Computed values

Within DFT (r2SCAN), half-Heusler TiPtGe (space group F-43m, No. 216) is found to have a lattice constant a of 5.950 Å, a density of 9.952 g/cm³, a mean distance to the nearest neighbour of 2.576 Å, a shortest distance from Pt to its first shell of neighbours of 2.576 Å and a longest distance from Pt to its first shell of neighbours of 2.576 Å. In the lab, it shows a = 5.935 Å (powder, diffraction).
Within DFT (r2SCAN), Cs4H4TeSSe2 (space group Cm, No. 8) is found to have a lattice constant a of 9.857 Å, a lattice constant b of 11.59 Å, a lattice constant c of 8.126 Å, a density of 3.356 g/cm³, a mean distance to the nearest neighbour of 2.113 Å and a β of the conventional cell of 114.5 °.
Within rVV10, InSbSeTe2 (space group C2/m, No. 12) (+1% uniaxial deformation along [010]) is found to have a lattice constant a of 19.88 Å, a lattice constant b of 4.305 Å, a lattice constant c of 7.433 Å, a density of 6.000 g/cm³, a mean distance to the nearest neighbour of 2.908 Å and a shortest distance from Se to its first shell of neighbours of 2.854 Å.
HfTiZnIn (space group P4mm) (+2.4% biaxial strain in the (001) plane) was studied in DFT (r2SCAN), where its lattice constant a equals 3.060 Å, its lattice constant c equals 7.905 Å, its density equals 9.120 g/cm³, its mean distance to the nearest neighbour equals 2.845 Å, its shortest distance from Ti to its first shell of neighbours equals 2.763 Å and its longest distance from Ti to its first shell of neighbours equals 3.060 Å.
Within DFT (r2SCAN), Sn3Si5 (space group I-42m, No. 121) is found to have a lattice constant a of 5.868 Å, a lattice constant c of 11.72 Å, a density of 4.087 g/cm³ and a mean distance to the nearest neighbour of 2.461 Å.
Within DFT (r2SCAN), CaMn2P2 (space group P-3m1, No. 164) (-0.75% uniaxial deformation along [0001]) is found to have a lattice constant a of 3.890 Å, a lattice constant c of 6.757 Å, a density of 3.974 g/cm³, a mean distance to the nearest neighbour of 2.445 Å, a shortest distance from Mn to its first shell of neighbours of 2.328 Å and a longest distance from Mn to its first shell of neighbours of 2.356 Å. Experiment gives unstrained CaMn2P2 (P-3m1) a = 4.096, c = 6.848 Å (X-ray diffraction).
ZrCo2P2 (space group I4/mmm, No. 139) was studied in DFT (r2SCAN), where its lattice constant a equals 3.695 Å, its lattice constant c equals 9.266 Å, its density equals 7.114 g/cm³ and its mean distance to the nearest neighbour equals 2.323 Å.
Within DFT (r2SCAN), BaSr3Ni4Si4 (space group I4mm, No. 107) (under 3 GPa) is found to have a lattice constant a of 5.758 Å, a lattice constant c of 15.00 Å, a density of 4.990 g/cm³, a mean distance to the nearest neighbour of 2.585 Å, a shortest distance from Ba to its first shell of neighbours of 3.238 Å and a longest distance from Ba to its first shell of neighbours of 3.870 Å.
Within DFT (r2SCAN), MnP-type RhAs is found to have a lattice constant a of 5.676 Å, a lattice constant b of 3.612 Å, a lattice constant c of 6.091 Å, a density of 9.459 g/cm³, a mean distance to the nearest neighbour of 2.426 Å and a mean distance from Rh to its 10 nearest neighbours of 2.704 Å. Experimentally, RhAs (Pnma) has a = 5.65, b = 3.58, c = 6 Å (on the paper's own axes) and a density of 9.72 g/cm³ (cherepanovite).
Within DFT (r2SCAN), ZnPt2In (space group Pmm2, No. 25) is found to have a lattice constant a of 2.902 Å, a lattice constant b of 4.627 Å, a lattice constant c of 4.780 Å, a density of 14.76 g/cm³, a mean distance to the nearest neighbour of 2.736 Å and a shortest distance from In to its first shell of neighbours of 2.771 Å.
Within hybrid DFT (HSE06), Pb4SnS4Se (space group R3m, No. 160) is found to have a lattice constant a of 4.226 Å, a lattice constant c of 51.81 Å, a density of 7.178 g/cm³ and a mean distance to the nearest neighbour of 2.974 Å.
Within DFT (r2SCAN), GaAl2P2As (space group P3m1, No. 156) (+2.25% biaxial strain parallel to (0001)) is found to have a lattice constant a of 4.002 Å, a lattice constant c of 9.484 Å, a density of 3.289 g/cm³, a mean distance to the nearest neighbour of 2.393 Å, a shortest distance from As to its first shell of neighbours of 2.451 Å and a longest distance from As to its first shell of neighbours of 2.456 Å.